MgAl2TiO6 (R3), -2.4% uniaxial strain along [0001] by HSE06 (remark: without LO-TO splitting) -> top zone-centre optical mode 746 cm⁻¹
YZr2Cu (P4mm) by MACE-MPA-0 (machine-learned potential) (remark: without LO-TO splitting) -> top zone-centre optical mode 166 cm⁻¹
CdN6 (C2), uniaxially strained by -1.2% along [100] by PBEsol (remark: without LO-TO splitting) -> top zone-centre optical mode 2173 cm⁻¹
ordered AuIn0.5Ga0.5SeTe (C2) by PET-OMat-S (machine-learned potential) (remark: without LO-TO splitting) -> top zone-centre optical mode 205 cm⁻¹
ordered AlP0.6As0.2Sb0.2 (R3m) by r2SCAN (remark: without LO-TO splitting) -> top zone-centre optical mode 459 cm⁻¹
PbAs2Te4 (R-3m) by LDA (remark: without LO-TO splitting) -> top zone-centre optical mode 189 cm⁻¹
AlB2N3 (I-4m2), (001) biaxial strain, ε = +0.5% by r2SCAN (remark: without LO-TO splitting) -> top zone-centre optical mode 1120 cm⁻¹
Y2Sc2InN5 (R3m) by PBEsol (remark: without LO-TO splitting) -> top zone-centre optical mode 598 cm⁻¹
In2Ga2AlSb5 (Imm2) by PBEsol (remark: without LO-TO splitting) -> top zone-centre optical mode 309 cm⁻¹
Ti4AsSiN2 (P-6m2) by PBEsol (remark: without LO-TO splitting) -> top zone-centre optical mode 587 cm⁻¹
VSi2 (Fddd), (100) biaxial strain, ε = -1.5% by vdW-DF2 (remark: without LO-TO splitting) -> top zone-centre optical mode 453 cm⁻¹
SnCoGe (F-43m) by AM05 (remark: without LO-TO splitting) -> top zone-centre optical mode 203 cm⁻¹
AgHg2InSe4 (I-42m), (001) biaxial strain, ε = -2% by r2SCAN (remark: without LO-TO splitting) -> top zone-centre optical mode 203 cm⁻¹
InGa2P3 (I-4m2), under an applied pressure of 2 GPa by PET-MAD-S 1.6 (machine-learned potential) (remark: without LO-TO splitting) -> top zone-centre optical mode 371 cm⁻¹
NbTi2Ru3 (P4/mmm) by PBEsol (remark: without LO-TO splitting) -> top zone-centre optical mode 324 cm⁻¹
Mg2ScAl (P4/mmm) by r2SCAN (remark: without LO-TO splitting) -> top zone-centre optical mode 295 cm⁻¹
SrLaAu2Ga2 (P-3m1) by PBEsol (remark: without LO-TO splitting) -> top zone-centre optical mode 172 cm⁻¹
Ti3Mo2Pt (P4/mmm), under an applied pressure of 6 GPa by EAM (force field) (remark: without LO-TO splitting) -> top zone-centre optical mode 263 cm⁻¹
V2S3 (R-3c), at 6 GPa by r2SCAN (remark: without LO-TO splitting) -> top zone-centre optical mode 460 cm⁻¹
Al2GeS (I-42d) by r2SCAN (remark: without LO-TO splitting) -> top zone-centre optical mode 400 cm⁻¹
Si3CSn2 (Imm2) by PBEsol (remark: without LO-TO splitting) -> top zone-centre optical mode 512 cm⁻¹
AgInTe2 (P-4m2) by r2SCAN (remark: without LO-TO splitting) -> top zone-centre optical mode 173 cm⁻¹; vs observed: AgInTe2 (I-42d): highest zone-centre phonon = 168 cm⁻¹ (far-infrared reflectivity)
SrMg2Bi2 (I4/mmm) by optB88-vdW (remark: without LO-TO splitting) -> top zone-centre optical mode 242 cm⁻¹
NaClF2 (C2/m) by r2SCAN (remark: without LO-TO splitting) -> top zone-centre optical mode 475 cm⁻¹
BaMg3La2 (P4/mmm), uniaxially strained by -3% along [110] by PET-OMAD-S (machine-learned potential) (remark: without LO-TO splitting) -> top zone-centre optical mode 196 cm⁻¹
Ti2TaAl3 (Cmmm) by PBEsol (remark: without LO-TO splitting) -> top zone-centre optical mode 320 cm⁻¹
B2 NiMn (Pm-3m) by PET-OMat-S (machine-learned potential) (remark: without LO-TO splitting) -> top zone-centre optical mode 243 cm⁻¹
Ti3NbAl2C2 (P3m1) by r2SCAN (remark: without LO-TO splitting) -> top zone-centre optical mode 654 cm⁻¹
SrLaFe (Cmcm) by MACE-MPA-0 (machine-learned potential) (remark: without LO-TO splitting) -> top zone-centre optical mode 136 cm⁻¹
Ca2SF2 (P-3m1), +3% shear strain between [0001] and [1-100] by HSEsol (remark: without LO-TO splitting) -> top zone-centre optical mode 338 cm⁻¹
Ti2CuAl5 (P4/mmm) by EAM (force field) (remark: without LO-TO splitting) -> top zone-centre optical mode 298 cm⁻¹
In2Al2NAs3 (P3m1) by r2SCAN (remark: without LO-TO splitting) -> top zone-centre optical mode 514 cm⁻¹